Simulation summary

- ZnInGaO4 (R3m): r2SCAN, without spin-orbit coupling, averaged at 300 K, over all directions mean hole mass 2.32 mₑ
- ScV2O6 (P21/m): r2SCAN+U largest atomic moment 0.72 μB, magnetisation 0.10 T, lead of parallel spins over the best other order 79 meV per magnetic atom
- Ba3Bi2TeO9 (P-3c1): DFT-r2SCAN volume 16.5 Å³/atom; vs measured: volume 16.41 Å³/atom (diffraction)
- RbHf2N3 (I4/mmm), neutral N vacancy: DFT-r2SCAN change of the net moment by a vacancy 0.00 μB
- MoO2Br2 (Cc): r2SCAN+D4 bulk modulus 25 GPa
- Sc2Al (P63/mmc): r2SCAN+rVV10 computed band gap 0.00 eV
- Mg2SiSe4 (Pnma): r2SCAN+rVV10 density 4.03 g/cm³, energy above competing phases -26 meV/atom, cohesive energy 3.84 eV/atom
- CaSn2O3 (Pnma): DFT-r2SCAN electronic permittivity by r2SCAN 6.12
- La2ScGaO6 (P21/c), (0 1 0)-oriented surface: DFT-r2SCAN surface energy 1.26 J/m2
- Ta2NbTe6 (P-31m), (0001) surface: vdW-DF3-opt2 surface energy 0.21 J/m2
- Ca4InN (Cmcm): r2SCAN+rVV10 (remark: the magnetic order is undecided) largest atomic moment 0.12 μB, magnetisation 0.01 T, size of the spin polarisation at Fermi level 51 %
- BeO (F-43m): DFT-r2SCAN computed band gap 7.79 eV; vs measured: BeO (P63mc): band gap 10.59 eV (ground-state structure, not zinc-blende; at Γ)